DFT results

Within PBE, alpha-BFO (at 2.5 GPa) is found to have a cell volume per atom of 12.5 Å³ per atom. As measured, BiFeO3 (R3c) at ambient pressure has a volume of 12.36 Å³/atom (296 K, diffraction).
CdSb4 in P21/c was studied in PBE, where its cell volume per atom equals 34.0 Å³ per atom.
Within PBE+D3(BJ), NbS2Cl2 in C2/m (-2.4% uniaxial strain parallel to [001]) is found to have a cell volume per atom of 20.9 Å³ per atom. Measurements on unstrained NbS2Cl2 (C2/m) find a volume of 21.90 Å³/atom (diffraction).
Within PET-OMAD-S (machine-learned potential), yttrium digermanate (Y2Ge2O7) in C2/m is found to have a cell volume per atom of 14.0 Å³ per atom. As measured, Y2Ge2O7 (P41212) has a volume of 13.02 Å³/atom (diffraction).
titania-II (ε_biax = -1.5% in the (010) plane) was studied in PBE, where its cell volume per atom equals 10.3 Å³ per atom. Experiment gives unstrained TiO2 (P42/mnm) a volume of 10.39 Å³/atom (diffraction).
Within PET-MAD-S 1.6 (machine-learned potential), CaCuO2 in P4/mmm (ε_biax = -3% in the (100) plane) is found to have a cell volume per atom of 11.1 Å³ per atom.
Within PBEsol, Ca3Ga in Fm-3m (at 6 GPa) is found to have a cell volume per atom of 24.6 Å³ per atom.
Within PBE, InNaO in P4222 is found to have a cell volume per atom of 22.3 Å³ per atom.
Within PET-OMat-S (machine-learned potential), PtSi5C5Sn in P3m1 (+0.8% uniaxial strain parallel to [1-100]) is found to have a cell volume per atom of 12.7 Å³ per atom.
Within PBE, In5Sb3Bi2 in R3m is found to have a cell volume per atom of 38.0 Å³ per atom.
Co4NiSi10 in I4/mmm (ε_biax = -2% in the (110) plane) was studied in PBEsol, where its cell volume per atom equals 12.4 Å³ per atom.
Within PBE, double perovskite Ba2ZnReO6 is found to have a cell volume per atom of 13.7 Å³ per atom.
Zr3SiO8 in P-43m was studied in SevenNet-l3i5 (machine-learned potential), where its cell volume per atom equals 10.9 Å³ per atom.
ordered Hf0.8Zr0.2N in Immm (ε_biax = +1.5% in the (001) plane) was studied in r²SCAN, where its cell volume per atom equals 11.8 Å³ per atom.
2H-gallium(III) arsenide was studied in PBE, where its cell volume per atom equals 24.0 Å³ per atom. In experiments on GaAs (F-43m), the volume is 22.59 Å³/atom (diffraction).
vanadia (V2O5) in I4/mmm was studied in PET-OMat-S (machine-learned potential), where its cell volume per atom equals 16.0 Å³ per atom. Experiment gives V2O5 (Pmmn) a volume of 12.91 Å³/atom (diffraction).